Calculations on monoclinic Sn₅GeSi₃C (Cm, #8) (-4.5% biaxial strain in the (001) plane, other dimensions held) with HSE12 yield an electronic density of states near the Fermi level (within about 0.2 eV) of 0.022 states/eV per atom, a strain energy Es of 59.04 meV per atom and an average in-plane stress (σxx + σyy)/2 (tensile > 0) of -9.394 GPa.
Calculations on tetragonal Ga₂V₂Y (I4/mmm, #139) with r2SCAN meta-GGA yield an enthalpy of formation of -0.35 eV/atom.
Calculations on tetragonal HfCaSb (P4/nmm, #129) with PET-OMAD-S (machine-learned potential) yield a lowest zone-centre optic mode frequency (negative when imaginary) of 88.80 cm⁻¹.
Calculations on Cs2InGaH4 (Amm2) with r2SCAN meta-GGA yield a mean atomic volume of 24.6 Å^3/atom.
Calculations on tetragonal GeSi₇ (P4̄m2, #115) (-4.5% uniaxial strain along [001], other dimensions held) with HSEsol yield a theoretical E_gap of 0.45 eV.
Calculations on monoclinic Al₂Ga₃InSb₆ (Cm, #8) with PET-OMAD-S (machine-learned potential) yield a lowest zone-centre optic mode frequency (negative when imaginary) of 34.26 cm⁻¹.
With HSE06 hybrid DFT, we obtain for rhombohedral TlSrBaRbI₆ (R3, #146) an enthalpy of formation of -1.72 eV/atom.
With HSE06 hybrid DFT, we obtain for rhombohedral Pb₂RuBaO₆ (R3̄, #148) a magnetic moment of 0.20 Bohr magnetons per atom.
Calculations on tetragonal Mo₄WNb₃ (P4/mmm, #123) with r2SCAN+SOC yield an electronic density of states near the Fermi level (within about 0.2 eV) of 0.518 states/eV per atom.
With DFT (PBEsol), we obtain for MgPb5SSe5 (P2/m) (+3% biaxial strain in the (001) plane) a strain energy Es of 10.58 meV per atom and an average in-plane stress (σxx + σyy)/2 (tensile > 0) of 2.062 GPa.
Calculations on C40 CrSi2 (P6222) (-1% biaxial strain in the (0001) plane) with r2SCAN meta-GGA yield a strain energy Es of 3.495 meV per atom and an average in-plane stress (σxx + σyy)/2 (tensile > 0) of -4.947 GPa.
Calculations on trigonal Ge₃S₂Te (P3̄m1, #164) with PET-MAD-S 1.6 (machine-learned potential) yield a lowest zone-centre optic mode frequency (negative when imaginary) of -139.8 cm⁻¹.
With HSE06 hybrid DFT, we obtain for InGa3NAs3 (Pm) a mean atomic volume of 20.7 Å^3/atom.
Experimentally, unstrained Zr3Pb (A15, Pm-3n) has a band gap of 0 eV (a metal, no gap). Calculations on Zr3Pb (P63/mmc) (on the lattice of Zr3Ga) with HSE06 hybrid DFT yield a theoretical E_gap of 0.00 eV.
Calculations on orthorhombic Ni₄TaHfSi₄ (Cmmm, #65) with HSEsol yield an electronic density of states near the Fermi level (within about 0.4 eV) of 0.344 states/eV per atom, a VRH shear modulus G of 88.33 GPa, a polycrystalline Young's modulus (Hill) of 233.0 GPa, a largest normal-mode wavenumber at the simulation cell's Brillouin-zone center of 547.5 cm⁻¹, a ΔE_mix vs. I4/mmm HfNi₂Si₂ and I4/mmm TaNi₂Si₂ of 9.337 meV per atom and a Poisson's ratio νH in the Hill approximation of 0.319.
With r2SCAN+D3(BJ), we obtain for tetragonal CdCu₂Cl₄ (P4̄2m, #111) a lowest zone-centre optic mode frequency (negative when imaginary) of 34.51 cm⁻¹.
Calculations on tetragonal PbHgCu₂S₄ (I4̄2m, #121) with DFT (PBEsol) yield a theoretical E_gap of 0.00 eV.
With HSE06 hybrid DFT, we obtain for In3BP3Sb (Amm2) a theoretical E_gap of 0.95 eV.
With r2SCAN meta-GGA, we obtain for cubic HgBe₃S₄ (P4̄3m, #215) an average lattice thermal conductivity at room temperature of 10.25 W/(m·K) and an average lattice thermal conductivity of the isotopically pure crystal at room temperature of 10.40 W/(m·K).
With MACE-MPA-0 (machine-learned potential), we obtain for HfZr2N (C2) a mean atomic volume of 17.9 Å^3/atom.
In experiments on unstrained Y6WO12 (R-3), the volume is 13.45 Å³/atom (diffraction). With r2SCAN meta-GGA, we obtain for Y6WO12 (R-3) (+1.2% uniaxial strain along [0001]) a mean atomic volume of 13.6 Å^3/atom.
Calculations on hexagonal Ti₂Hf (P6̄2m, #189) with HSE06 hybrid DFT yield a theoretical E_gap of 0.00 eV.
With DFT (PBEsol), we obtain for cubic InNi₄Ge₃ (Im3̄m, #229) a bulk modulus K of 146 GPa.
Calculations on trigonal Al₂GaNP₂ (P3m1, #156) (-0.5% biaxial strain in the (0001) plane) with r2SCAN meta-GGA yield a strain energy Es of 0.633 meV per atom and an average in-plane stress (σxx + σyy)/2 (tensile > 0) of -1.137 GPa.